Simulation summary

Task: estimate the r²SCAN result for a (010)-oriented surface of Pt6Ge3Si (Amm2) (slab thickness = 5.2 Å).
Answer: density of states within about 0.2 eV of the Fermi level 0.390 states/eV per atom

Task: estimate the HISS result for trirutile-type nickel tantalate.
Answer: calculated widest gap near the Fermi level 5.165 eV, calculated gap between filled and empty levels 5.165 eV and largest spin moment on one atom 1.781 μB
Experimentally, it has an ordered moment of 1.93 μB (tri-rutile, for Ni, 2 K, neutron powder diffraction).

Task: estimate the PBEsol result for Ti-site Ba in antiferrodistortive strontium titanate (1 out of 8).
Answer: net spin moment of the cell 2 μB and largest spin moment on one atom 0.275 μB

Task: estimate the r2SCAN+D3(BJ) result for a 2D form of Pt3HfS8 (C2/m) (layer number N = 1).
Answer: hole mass (harmonic mean over directions) 1.112 m_e